Simulation summary

[LDA] antiperovskite Ca3SnO: volume = 21 Å³/atom [experiment: volume 22.59 Å³/atom (diffraction)]
[MS1] NaAc2FeSe6 (Fm-3m, No. 225): formation energy = -1.0 eV/atom
[LC-ωPBE] YLuTa2N4O2 (Fmm2, No. 42), fixed LaLuTa2N4O2 cell: calculated smallest direct gap = 6.767 eV, median energy of the optical transitions = 11.24 eV
[SG4] Y4Li4Se3STe4 (Pm, No. 6) (remark: doubtful): electron effective mass = 0.84 m_e
[OFR2] HfZr2Ag (P4/mmm, No. 123), biaxially strained by -1% in the (110) plane: volume = 21 Å³/atom
[BEEF-vdW] Ba3ZnAlSn2 (Imm2, No. 44): density of states within about 0.2 eV of the Fermi level = 0.608 states/eV per atom
[HISS] TiSiGe (Amm2, No. 38), (010) in-plane biaxial strain of +1.5%, no out-of-plane cell relaxation: density of states within about 0.2 eV of the Fermi level = 0.157 states/eV per atom, energy relative to the unstrained cell = 6.797 meV/atom, mean in-plane stress, positive in tension = 4.763 GPa
[rev-vdW-DF2] Nb4Pt3Rh (Pmmm): density of states within about 0.2 eV of the Fermi level = 0.631 states/eV per atom
[r2SCAN] BaBiAlS4 (C2/m, No. 12): density = 4.053 g/cm³, mean distance to the nearest neighbour = 2.385 Å, lattice constant a = 15.80 Å, lattice constant b = 6.815 Å, lattice constant c = 8.254 Å, β of the conventional cell = 112.4 °
[PBEsol+U] Ca2HfTiO6 (I4/m, No. 87), [100] axis strained uniaxially by +0.8%: volume = 12 Å³/atom
[PBEsol] FePd6Ni (P4/mmm): density of states within about 0.2 eV of the Fermi level = 1.287 states/eV per atom, spin polarisation near the Fermi level = -47.81 %, largest spin moment on one atom = 3.292 μB
[r2SCAN] Ag3Zn2F7 (I4/mmm, No. 139), at 4 GPa: volume = 13 Å³/atom